Sn₃SiGe₄ (space group Cm, no. 8) by HSE => calculated E_gap 0.00 eV
ZrWCoSi2 (space group I-4m2), +3% biaxial strain in the (110) plane by r²SCAN => out-of-plane strain ε⊥ for the (110) orientation -1.785 %
Y2PdAg (space group P4/mmm), +2% biaxial strain in the (110) plane by HSE => density of states within about 0.2 eV of the Fermi energy 0.575 states/eV per atom, average in-plane normal stress (+ tensile, − compressive) 2.282 GPa
Ta5Cu (space group Cmmm) by r²SCAN => lowest zone-centre optic mode frequency (negative when imaginary) 88.56 cm^-1
Ta5Nb (space group P4/mmm) by DFT-LDA => E_form 0.00 eV per atom
rutile ruthenium dioxide, (110) biaxial strain, ε = +1.5% by SevenNet-l3i5 (machine-learned potential) => mean atomic volume 11.0 A^3/atom; vs experiment: unstrained RuO2 (P42/mnm): volume = 10.46 Å³/atom (diffraction)
molybdenum disulfide (space group P4₂/mnm, no. 136) by PBEsol+DMFT => largest persistent d-electron local moment in the paramagnet 0.237 Bohr magnetons, highest instantaneous on-site magnetic moment of the d electrons 1.796 Bohr magnetons, QP mass enhancement 1.209
NbZn₂Mg (space group P4/mmm, no. 123) by GGA-PBEsol => lowest zone-centre optic mode frequency (negative when imaginary) 135.8 cm^-1, e-ph resistivity at 300 K (I ∥ ab) 15.93 micro-ohm cm, phonon-limited resistivity along the c axis at 300 K 10.48 micro-ohm cm, λep 0.181, electron mean free path at 300 K 11.55 nm
CdZnTe2 (space group Pmm2), +1% biaxial strain in the (001) plane by GGA-PBEsol => lowest zone-centre optic mode frequency (negative when imaginary) 28.31 cm^-1
BeZn₅S₆ (space group P3m1, no. 156) by HSE => calculated minimum direct energy gap 3.631 eV, harmonic mean of the directional hole effective masses 0.512 m_0
MgLa₂SiO₆ (space group I4/m, no. 87) by r²SCAN => static dielectric constant ε0 25.0
Ba₂CdSeO₆ (space group Fm3̄m, no. 225) by GGA-PBEsol => lowest zone-centre optic mode frequency (negative when imaginary) 21.20 cm^-1
Zr₃SSeTe₄ (space group P3m1, no. 156), (0001) biaxial strain, ε = -2% by r2SCAN+rVV10 => density of states within about 0.2 eV of the Fermi energy 0.204 states/eV per atom, elastic strain energy 6.644 meV atom⁻¹, average in-plane normal stress (+ tensile, − compressive) -1.974 GPa
LiAgSr₂As₂ (space group P4̄m2, no. 115) by HSE => density 5.058 g/cc, mean nearest-neighbour distance 2.931 Å, mean interatomic distance between lithium and its 4 nearest neighbouring atoms 2.784 Å, mean interatomic distance between silver and its 4 nearest neighbouring atoms 2.784 Å
Ti₆O (space group P3̄1m, no. 162), uniaxial strain ∥ [112̄0]: -2% by HSE => lowest zone-centre optic mode frequency (negative when imaginary) 173.2 cm^-1
MoSi₅Sn₆ (space group P3m1, no. 156) by GGA-PBEsol (remark: doubtful: two programs disagree under PBEsol) => magnetic moment per atom 0.17 μB per atom
Ag3AlGa2S6 (space group P31m) by r2SCAN+D3(BJ) => harmonic mean of the directional hole effective masses 0.616 m_0
KLaPbF₆ (space group P3, no. 143) by GGA-PBEsol => unit-cell parameter a 6.497 Å, cell length c 3.774 Å, density 6.008 g/cc, mean nearest-neighbour distance 2.470 Å
Pt2Mo-type MoNi2 (space group Immm) by r²SCAN => λep 0.378, electron mean free path at 300 K 5.722 nm
Pt₄NiPd₃Si₄ (space group I4̄2m, no. 121) by DFT-LDA (remark: doubtful: it includes the strain energy of another functional's geometry) => E_form -0.65 eV per atom
Hg2Be4S3Se3 (space group P3m1) by HSE => calculated minimum direct energy gap 2.016 eV
SrMgAu₂Ga₂ (space group P3̄m1, no. 164) by GGA-PBEsol => mean atomic volume 21.0 A^3/atom
Sc₂NaCuO₄ (space group R3̄m, no. 166), 2:2 superlattice by SevenNet-l3i5 (machine-learned potential) => E_form -2.49 eV per atom
Sc₂GaAl₃P₆ (space group P31m, no. 157) by r2SCAN+D3(BJ)-ATM => E_form -0.77 eV per atom
LaPd₂Al (space group Pmmn, no. 59) by WC => calculated E_gap 0.00 eV
NdOs₂Al₂B (space group P4/mmm, no. 123) by PET-OMat-S (machine-learned potential) (remark: without LO-TO splitting) => highest phonon wavenumber at q = 0 (without LO–TO splitting) 619 cm^-1
AgCuSb2S4 (space group I-42m) by mTASK => density of states within about 0.2 eV of the Fermi energy 0.230 states/eV per atom
TiPtSTe₃ (space group Pm, no. 6) by rVV10 => K0 36 GPa
Pb2SnS2Se (space group P3m1) by PET-OMat-S (machine-learned potential) => lowest zone-centre optic mode frequency (negative when imaginary) 24.69 cm^-1
cubic zinc telluride by GGA-PBEsol => mean atomic volume 27.9 A^3/atom; vs experiment: volume = 28.22 Å³/atom (diffraction)
Co₃Si (space group P6₃/mmc, no. 194), (101̄0) biaxial strain, ε = +3% by r²SCAN (remark: without LO-TO splitting) => highest phonon wavenumber at q = 0 (without LO–TO splitting) 357 cm^-1
AsS2 (space group C2/m) by r2SCAN+D3(BJ) (remark: without LO-TO splitting) => highest phonon wavenumber at q = 0 (without LO–TO splitting) 484 cm^-1